crystal	symmetry	method	remark	mean atomic volume [Å^3/atom]	observed
AuGa2	Fm-3m	LAK	-	20.0	volume = 18.57 Å³/atom (diffraction)
D019 Sc<sub>3</sub>In	-	PBE+D3	-	22.2	volume = 23.13 Å³/atom (diffraction)
LuSi	Cmcm	AM05	-	19.4	-
NaSc(SeO3)2	Pnma	rev-vdW-DF2	-	14.4	volume = 14.24 Å³/atom (298 K, diffraction)
CaCuP2O7	P21/c	r2SCAN+rVV10	-	11.6	volume = 11.77 Å³/atom (diffraction)
RbTiO(PO<sub>4</sub>)	Pna2<sub>1</sub>	HSE06+D3	-	13.6	volume = 14.00 Å³/atom (diffraction)
TiAu<sub>2</sub>	I4/mmm	vdW-DF3-opt2	-	16.8	volume = 16.74 Å³/atom (diffraction)
dimorphite (As4S3)	Pnma	DFT (r2SCAN)	-	29.2	volume = 26.08 Å³/atom (diffraction)
orthorhombic TiPd martensite	-	MS2	-	15.3	TiPd (Pm-3m): volume = 16.08 Å³/atom (diffraction)
CeRhAs	Pnma	vdW-DF2	-	22.8	volume = 19.92 Å³/atom (diffraction)
Tl<sub>4</sub>Nb<sub>2</sub>S<sub>11</sub>	P-1	r2SCANh	-	26.8	volume = 25.44 Å³/atom (diffraction)
Pd3P2S8	P-3m1	DFT (PBE)	-	26.7	volume = 22.54 Å³/atom (diffraction)
wurtzite CdSe	P6<sub>3</sub>mc	r2SCAN-L	-	29.2	volume = 28.05 Å³/atom (diffraction)
TlTaS3	Pnma	DFT (PBE)	-	24.5	volume = 22.97 Å³/atom (diffraction)
YbCl2	Pbca	revPBE+D3	-	24.5	volume = 25.61 Å³/atom (diffraction)
NaCl-type LiBr	-	vdW-DF3-opt2	-	20.0	volume = 20.81 Å³/atom (diffraction)
ICl	P2<sub>1</sub>/c	r2SCAN+D4	-	34.9	volume = 35.72 Å³/atom (diffraction)
zircon-type LuPO<sub>4</sub>	-	HSEsol	-	11.3	volume = 11.40 Å³/atom (diffraction)
zircon-type TmPO<sub>4</sub>	-	r2SCANh	-	11.4	volume = 11.62 Å³/atom (diffraction)
TaFe<sub>2</sub>	P6<sub>3</sub>/mmc	r2SCAN+D4	-	13.4	-
CePO<sub>4</sub>	P2<sub>1</sub>/c	B3LYP	-	13.0	volume = 12.50 Å³/atom (diffraction)
AuCu3-type UAl<sub>3</sub>	-	HSEsol	-	19.4	volume = 19.23 Å³/atom (diffraction)
KInSe<sub>2</sub>	C2/c	MS2	-	32.1	volume = 31.17 Å³/atom (diffraction)
β-SrCN<sub>2</sub>	-	revTPSS	-	17.4	volume = 17.12 Å³/atom (293 K, diffraction)
delta-TaN	Fm-3m	BLYP	-	11.2	TaN (P6/mmm): volume = 11.31 Å³/atom (diffraction)
BiO(IO<sub>3</sub>)	Pca2<sub>1</sub>	RPBE	-	17.5	volume = 14.96 Å³/atom (296 K, diffraction)
Ba	Im-3m	revPBE	-	67.0	volume = 62.50 Å³/atom (5 K, diffraction)
LaTi<sub>2</sub>Al<sub>20</sub>	Fd-3m	optB86b-vdW	-	17.3	volume = 17.52 Å³/atom (298 K, diffraction)
NaH<sub>3</sub>Se<sub>2</sub>O<sub>6</sub>	P2<sub>1</sub>/c	RPBE	it relaxed far from the starting structure	15.4	-
α-FeP<sub>4</sub>	-	revTPSS	-	14.1	FeP4 (C2221): volume = 14.13 Å³/atom (diffraction)
monoclinic KClO<sub>3</sub>	P2<sub>1</sub>/m	DFT (LDA)	-	15.4	volume = 17.05 Å³/atom (diffraction)
Heusler Rh2MnSn	Fm-3m	B3LYP	-	16.0	volume = 15.27 Å³/atom (diffraction)